DFT-PBE predicts that a (100)-oriented surface of NbV in Cmmm, no. 65 (6.4 Å thin film) has a mean nearest-neighbor separation of 2.582 Å, a film thickness t from the outermost nuclear positions of 4.737 Å and a minimum interatomic distance of 2.491 Å.
DFT (LDA) predicts that ScNbSi2 in Pmc21, no. 26 (remark: doubtful: it includes the strain energy of another functional's geometry) has an E_form of -0.81 eV atom⁻¹.
As measured, Zr (P63/mmc) has a work function of 4.1 eV (thermionic emission). DFT-PBEsol gives a (111)-oriented surface of face-centered cubic Zr (10.3 Å thin film) a work function Φ of 4.36 eV.
DFT-PBE gives a (010)-oriented surface of Al2GaP2As in Imm2, no. 44 (5.9 Å thin film) a surface energy of 0.82 J m⁻².
Measurements on the (110) surface of GaAs (F-43m) find a surface energy of 0.86 J/m² (zinc-blende, (110) face). DFT (LDA) predicts that the (110) surface of zinc-blende GaAs in F-43m (8.1 Å film) (remark: doubtful: it includes the strain energy of another functional's geometry) has a surface energy of 0.77 J m⁻².
DFT-r2SCAN predicts that a (101)-oriented surface of Sm2O2Te in I4/mmm, no. 139 (3.8 Å thin film) has a maximum local spin moment of 4.948 Bohr magnetons.
DFT-PBEsol predicts that a (11-20)-oriented surface of CuZn in R-3m, no. 166 (7.9 Å thin film) has a mean nearest-neighbor separation of 2.488 Å, a film thickness t from the outermost nuclear positions of 6.531 Å and a minimum interatomic distance of 2.425 Å.
DFT-PBEsol gives a (100)-oriented surface of RuCoGeSi in P21, no. 4 (4.6 Å thin film) a net spin moment of 0.15 μB per atom.
DFT-PBE gives Hf2ZrTiO8 in P-42m a lattice constant a of 5.095 Å and a c of 5.090 Å.
DFT-r2SCAN predicts that B substituting for C in Hf4C3N in Pm-3m (1 in 12) (remark: doubtful) has a substitution energy of 1.14 eV.
DFT-PBEsol predicts that the neutral magnesium vacancy (V_{Mg}) (site 2 of 3) in Mg4HfTiO8 in P2221, no. 17 (calculated in a cell of 28 atoms) (remark: doubtful: the cell isn't fully relaxed) has a cell spin magnetic moment of 2 Bohr magnetons and a maximum local spin moment of 0.325 Bohr magnetons.
PBE+D3(BJ) gives a sheet of beta-GaS in P63/mmc (3 layers) a CBM depth below vacuum of 3.91 eV.
In experiments on Sc (P63/mmc), a = 3.309, c = 5.268 Å (hexagonal close packed, 298 K, average of several determinations) and the density is 3 g/cm³ (hcp). DFT-PBEsol predicts that alpha-Sc has a lattice constant a of 3.277 Å, a c of 5.082 Å, a crystallographic density D_x of 3.158 g/cm3, a mean nearest-neighbor separation of 3.168 Å and a minimum interatomic distance of 3.168 Å.
MACE-MPA-0+D3(BJ) (machine-learned potential) gives Zn2GaAl3O8 in R-3m, no. 166 a bulk elastic modulus of 196 GPa.
DFT-PBE predicts that a nitrogen substitutional on oxygen (N_{O}) (site 3 of 3) in Hf2Zr3O10 in I4/mmm, no. 139 (5% N-doped) has a calculated largest E_g near the Fermi energy of 2.889 eV and a calculated energy gap between occupied and unoccupied states of 0.000 eV.
DFT-PBEsol predicts that InGaNSb in R3m, no. 160 has a lattice constant a of 3.870 Å, a c of 19.76 Å, a crystallographic density D_x of 6.227 g/cm3, a mean nearest-neighbor separation of 2.181 Å and a minimum interatomic distance of 1.931 Å.
DFT-PBE predicts that MgZn2O3 in Cm, no. 8 has a V/N of 12.3 A^3/atom.
DFT-r2SCAN gives a (11-20)-oriented surface of VNbC2 in P-6m2, no. 187 (4.5 Å thin film) a work function Φ of 3.93 eV.
PBE+D3 predicts that the neutral silicon vacancy (V_{Si}) (site 1 of 2) in GeSi5N8 in I-4, no. 82 (calculated in a cell of 28 atoms) has a cell spin magnetic moment of 4 Bohr magnetons and a maximum local spin moment of 0.788 Bohr magnetons.
PBE+D3(BJ) predicts that a bismuth substitutional on molybdenum (Bi_{Mo}) (site 1 of 3) in Mo3ReS8 in Pmm2, no. 25 (site fraction 1/6) has a lattice constant a of 3.287 Å, a lattice constant b of 11.75 Å, a c of 5.618 Å, a ⟨d_NN⟩ (dopant site, 6-fold coordination) of 2.622 Å and an atomic volume change ΔΩ/Ω_0 of 5.273 %.
DFT (LDA) predicts that a sheet of WSeTe in P63mc (1 layer) (remark: doubtful) has an ionization potential (IP) of 4.87 eV.
DFT-PBE gives a vanadium substitutional on zirconium in Ba2ZrSnO6 in Fm-3m, no. 225 (site fraction 1/4) a lattice constant a of 8.362 Å, a ⟨d_NN⟩ (dopant site, 6-fold coordination) of 2.007 Å and an atomic volume change ΔΩ/Ω_0 of -1.950 %.
DFT-r2SCAN predicts that Ni substituting for Si (next to 4 Si, 3 Ta and 1 Ti) in TiTaSi4 in P-1 (1 in 24) (remark: doubtful: it includes the strain energy of another functional's geometry) has a substitution energy of -1.53 eV.
HSE06@PBE predicts that Se substituting for Cl in rock-salt KCl in Fm-3m (1 in 16) has a cell spin magnetic moment of 1 Bohr magnetons and a maximum local spin moment of 0.351 Bohr magnetons.
DFT-PBEsol predicts that a (100) slab of IrO2 (thickness ≈ 11 Å, Se substituted for the outermost O) has a work function Φ of 4.97 eV.
DFT (LDA) predicts that a (110) slab of NiAl (thickness ≈ 14 Å, Ti substituted for the outermost Al) has a work function Φ of 3.99 eV.
HSE06@PBE gives the (11-20) surface of w-BN in P63mc (7.7 Å film) an ionization potential (IP) of 7.52 eV.
LDA+SOC gives a 2D slab of PtSTe (remark: doubtful) an ionization potential (IP) of 4.86 eV.
In the lab, Sb2Se3 (orthorhombic, Pbnm setting, Pnma) shows an ionisation energy of 5.13 eV ((100) face, XPS valence band edge and secondary electron cut-off). TPSS gives a sheet of orthorhombic Sb2Se3 in Pnma (1 layer) an ionization potential (IP) of 5.24 eV.
TPSS predicts that a sheet of Sn2SSe3 in Cm (1 layer) (remark: doubtful) has a CBM depth below vacuum of 5.17 eV.
DFT-PBE gives B6N3AsP2 in P31m, no. 157 a bulk elastic modulus of 203 GPa.
WC gives a (100)-oriented surface of KCuMnS2 in I-4m2, no. 119 (5.8 Å thin film) a calculated bandgap of 0.00 eV.